- LuAg₈Zn₁₆Al₇O₃₂ [No. 121]: r2SCANh mean atomic volume 12.3 Å³ per atom
- Cs3As5O9 [P31m]: DFT (r2SCAN) mean atomic volume 22.7 Å³ per atom [observed: volume 21.95 Å³/atom (diffraction)]
- BaYMg₁₇ [No. 160]: DFT (r2SCAN) mean atomic volume 25.1 Å³ per atom
- NbMo [No. 65]: DFT (r2SCAN) mean atomic volume 16.7 Å³ per atom
- Sr2Zn2As3 [C2/m]: DFT (r2SCAN) mean atomic volume 24.0 Å³ per atom [observed: volume 23.86 Å³/atom (173 K, diffraction)]
- ZrNb2Te6 [C2/m]: rev-vdW-DF2 mean atomic volume 27.3 Å³ per atom
- Te₂O₃F₂ [No. 2]: r2SCAN+rVV10 mean atomic volume 14.2 Å³ per atom
- ordered Hg₀.₂₅Cd₀.₇₅Te [No. 121]: r2SCAN+rVV10 mean atomic volume 34.7 Å³ per atom
- Ba₂Zr₆BCl₁₇ [No. 87]: r2SCAN+rVV10 mean atomic volume 24.7 Å³ per atom [observed: volume 25.01 Å³/atom (diffraction)]
- Y₁₅WAu₁₆ [No. 225], treated as non-magnetic: DFT (r2SCAN) mean atomic volume 22.6 Å³ per atom
- Ba₈Bi₁₆O₄₇S [No. 8]: DFT (r2SCAN) mean atomic volume 17.6 Å³ per atom
- SnMo₃₁S₆₄ [No. 187]: r2SCAN+rVV10 mean atomic volume 18.2 Å³ per atom
- NaCeFe₄As₄ [No. 123]: DFT (r2SCAN) mean atomic volume 19.0 Å³ per atom
- MnHg₈As₇P₈ [No. 8]: r2SCAN+rVV10 mean atomic volume 23.3 Å³ per atom
- P₄O₉ (tetraphosphorus nonaoxide) [No. 167]: r2SCAN+rVV10 mean atomic volume 12.3 Å³ per atom
- Cr₃C₂ (trichromium dicarbide) [No. 63], treated as non-magnetic: r2SCAN+rVV10 mean atomic volume 8.8 Å³ per atom [observed: Cr3C2 (Pnma): volume 9.02 Å³/atom (diffraction)]
- Ti₈CN₃ [No. 65]: DFT (r2SCAN) mean atomic volume 12.5 Å³ per atom
- arsenopyrite-type FeAsTe: r2SCAN+rVV10 mean atomic volume 17.7 Å³ per atom
- La2Pd15Ag2 [R-3m]: DFT (r2SCAN) mean atomic volume 17.4 Å³ per atom
- α-stannous sulfide [No. 62], treated as non-magnetic: r2SCAN+rVV10 mean atomic volume 24.6 Å³ per atom [observed: SnS (Pnma): volume 24.54 Å³/atom (diffraction)]
- MgIr₂P₂ [No. 154]: DFT (r2SCAN) mean atomic volume 16.9 Å³ per atom
- SrTa₂Ir₂ [No. 139]: DFT (r2SCAN) mean atomic volume 21.3 Å³ per atom
- Sr2CuGe2O7 [P-421m]: DFT (r2SCAN) mean atomic volume 14.9 Å³ per atom
- Ti₇NbO₁₆ [No. 71]: r2SCANh mean atomic volume 10.5 Å³ per atom